Simulation summary

MgBeZn₂O₄(100) (I4̄2m), 6.6 Å film by BEEF-vdW => calculated energy gap 0.58 eV
CdSbSe₂I(100) (C2/m), 13.5 Å film by PBEsol => specific surface energy 0.27 J m-2
Cs₂Pt₂NiSe₄(110) (Fmmm), 11.3 Å film by PBEsol+U (remark: doubtful: it includes the strain energy of another functional's geometry) => specific surface energy 0.82 J m-2
Mn₅Ir (P6̄2m) by MACE-MPA-0 (machine-learned potential) => lowest optical phonon frequency at Γ (imaginary shown as negative) 99.49 cm-1
Hf₃Zr₄CN₆ (P1), B on the N site (site 1 of 6), 1 in 12 by mBEEF => DOS within ~0.4 eV of EF 0.275 states/eV per atom
titanium(IV) selenide (TiSe₂) (P6₃/mmc), two-dimensional (2D) nanosheet, 2 layers by HSE06+D3(BJ) (remark: doubtful) => electron work function 5.45 eV
ordered Hf₀.₅Zr₀.₅Ga(100) (I4̄m2), 9.6 Å film by HSE06 => electron work function 3.94 eV
calcium zirconium trioxide (CaZrO₃) (R3̄) by SevenNet-0 (machine-learned potential) => E_form -3.28 eV/atom [experimental value: CaZrO3 (Pnma): formation enthalpy = -1767 kJ/mol (298 K, Kubaschewski's thermochemical tables)]
Fe₃Pt₂Pd (P2/m) by PBEsol => V/N 13.3 Å^3/atom
Zr₄SnSe₁₀ (C2/m), two-dimensional (2D) nanosheet, 2 layers by rVV10 => E_vac − E_CBM 5.64 eV
TaRh₂Al (P4/mmm) by PBEsol+DMFT => largest long-lived d-shell local moment in the paramagnetic state 0.060 μB, largest equal-time local magnetic moment of any d shell 1.184 μB, mass enhancement factor 1.041
RuCo₂CuAl₄(100) (I4/mmm), 9.8 Å film by HSE06 => magnetization M 0.27 μ_B/atom
Y₃AgAl₃Ge₂ (P6̄2m) by HSE06 => calculated energy gap 0.00 eV
Hf₂Sn, (001)-cut slab, about 14 Å thick, with Ti for the outermost Hf by r2SCAN => calculated energy gap 0.00 eV
Sc₄Ru₃Fe(100) (I4/mmm), 11.2 Å film by PBEsol => DOS within ~0.2 eV of EF 1.104 states/eV per atom, largest atomic spin magnetic moment 2.397 μB
NbBSe (R3̄m) by r²SCAN+D3(BJ) => E_form -0.93 eV/atom
β-tellurium(I) iodide, neutral Te-site vacancy (5-fold site), 24-atom cell by TASK (remark: doubtful: the k-points may have missed a band edge, or a crossing of bands) => calculated highest occupied to lowest unoccupied eigenvalue gap 0.045 eV
Sr2Ga2Ge (C2/m) by r2SCAN => length of lattice vector a 12.09 Å, unit-cell edge length b 4.239 Å, c 11.48 Å, theoretical density 4.747 g/cm^3, ⟨dNN⟩ 2.807 Å, conventional-cell β 112.9 deg
Hf₂InB₂ (Cmmm) by PBEsol => Debye temperature from elastic wave velocities 375.5 K
Ni6SiS2 (I4mm) by PBEsol+DMFT => largest long-lived d-shell local moment in the paramagnetic state 0.271 μB, largest equal-time local magnetic moment of any d shell 1.039 μB, mass enhancement factor 1.544
Ruddlesden–Popper Sr₄Cr₃O₁₀ by r2SCAN (remark: not the ground state) => DOS within ~0.4 eV of EF 0.445 states/eV per atom, spin polarisation of the electronic states near the Fermi level 99.96 %, largest atomic spin magnetic moment 1.816 μB
Ba₄Rh₂AuZn(112̄0) (P6̄m2), 4.5 Å film by LDA => DOS within ~0.2 eV of EF 0.808 states/eV per atom
CaZn₃PS₂Cl (Immm) by r2SCAN => avg. distance from Zn to its 6 NNs 2.670 Å
RuCo₂PtAl₄ (R3̄m) by PBEsol => single-crystal elastic constant C33 364.9 GPa, single-crystal elastic constant C44 85.63 GPa, Poisson's ratio (Hill) 0.296, aggregate compressional wave velocity VP 6.167 km/s, speed of sound (shear waves, polycrystal) 3.321 km/s, Debye temperature from elastic wave velocities 475.7 K
La₄PdPtN₄ (Cmmm) by r2SCAN => E_form -1.45 eV/atom
MgZn2Te3 (Cmc21), (010) surface, 11.4 Å film by HSE06 => calculated energy gap 2.68 eV
La₃Rh₂AgIn₃ (P6̄2m) by HSE06 => DOS within ~0.2 eV of EF 0.549 states/eV per atom
NbFe₃ (Pm3̄m) by r2SCAN => DOS within ~0.4 eV of EF 0.846 states/eV per atom, spin polarisation of the electronic states near the Fermi level -83.04 %, largest atomic spin magnetic moment 1.971 μB
BPSe₄ (I4̄) by r²SCAN+rVV10 (remark: doubtful: it includes the strain energy of another functional's geometry) => E_form -0.14 eV/atom
Pb4CdSe2STe2 (Cm) by HSE06 => avg. distance from Se to its 6 NNs 3.028 Å, avg. distance from S to its 6 NNs 2.974 Å
Ti2Rh6B (Fm-3m), neutral Ti vacancy, 36-atom cell by PBEsol => DOS within ~0.4 eV of EF 0.623 states/eV per atom
CaCo₅Zn₇ (C2), neutral Co-site vacancy (next to 3 Co and 7 Zn), 26-atom cell by r2SCAN => DOS within ~0.4 eV of EF 0.479 states/eV per atom, spin polarisation of the electronic states near the Fermi level -25.10 %, net magnetic moment of the simulation cell (spin only) 13.05 μB, largest atomic spin magnetic moment 1.841 μB